PbBrI, free-standing 2D crystal by PBE → computed band gap 2.68 eV
SiO2 in C2/c, #15, -2.25% uniaxial deformation along [100], cell otherwise fixed by HSE06@PBE → computed band gap 7.74 eV; vs measured: unstrained SiO2 (phase not stated): band gap 9.0 eV (indirect)
vacancy-ordered double perovskite Rb2SnBr6 in Fm-3m, #225 by PBEsol → computed band gap 1.10 eV
HfGeO4 in P-4m2, #115 by r2SCAN → computed band gap 1.76 eV
CuFe2Se4 in Fd-3m, #227 by PBEsol → computed band gap 0.00 eV
KScHf2O6 in P4/mmm, #123 by PBE → computed band gap 1.74 eV
rhombohedral graphite (C) in R-3m, #166, initial structure: C2/m by r2SCAN+rVV10 (remark: doubtful: the gap is so narrow that the bands may be crossed or inverted) → computed band gap 0.02 eV; vs measured: C (diamond, Fd-3m): band gap 5.4 eV (300 K)
CuO in F-43m by rSCAN → computed band gap 0.00 eV
Ag2FBr in P4/nmm, #129 by HSE06@PBE → computed band gap 1.77 eV
Sr2TiSnO6 in I4/m, #87 by HSE06 (remark: doubtful: the step to a band edge, which was taken from another method's bands, may not hold here) → computed band gap 4.70 eV
WMo2GeSi5 in Cm, #8, -1.2% uniaxial deformation along [010] by LDA → computed band gap 0.00 eV
VOCl in P2/c, #13 by SCAN → computed band gap 0.28 eV; vs measured: VOCl (Pmmn): band gap 2.0 eV
HfTiO4 in P-4m2, at 12 GPa by HSE06 → computed band gap 3.97 eV; vs measured: HfTiO4 (orthorhombic, Pbcn): optical gap 3.42 eV (nanostructure, nanocrystalline sputtered film, allowed indirect transition, optical transmission)
H2ZnO2, free-standing 2D crystal, biaxially strained in plane by +0.5% by PBEsol → computed band gap 2.27 eV
Dion–Jacobson layered perovskite CsLaNb2O7 by SCAN → computed band gap 2.06 eV
ordered InP0.5As0.5 in P-4m2, #115 by HSE06 → computed band gap 0.96 eV
cubic K3Bi in Fm-3m by r2SCAN (remark: doubtful) → computed band gap 0.72 eV
β-GaSe in P63/mmc, +1.6% biaxial strain in the (0001) plane, other dimensions held by HSEsol → computed band gap 1.30 eV; vs measured: unstrained GaSe (P63/mmc): band gap 2.0 eV
fluorite-type SrCl2 in Fm-3m, -1% biaxial strain in the (001) plane by HSE06+D3(BJ)-ATM → computed band gap 6.76 eV; vs measured: unstrained SrCl2 (Fm-3m): band gap 7.5 eV
AlInO3 in P63/mmc, #194, with the lattice vectors of ScInO3 by HSE06 → computed band gap 2.81 eV
Sr2PtSeO6 in I4/m, #87, with the lattice vectors of Sr2PtTeO6 by PBEsol (remark: doubtful: the gap is so narrow that the bands may be crossed or inverted) → computed band gap 0.04 eV
La3Y3TaNbS14 in P1, #1 by HSE06@PBE → computed band gap 2.11 eV
Pd2GeSi in Pmc21, +1% uniaxial strain along [001] by PBEsol → computed band gap 0.00 eV
SnMoS3Se in P3m1, #156 by HSE06 → computed band gap 0.00 eV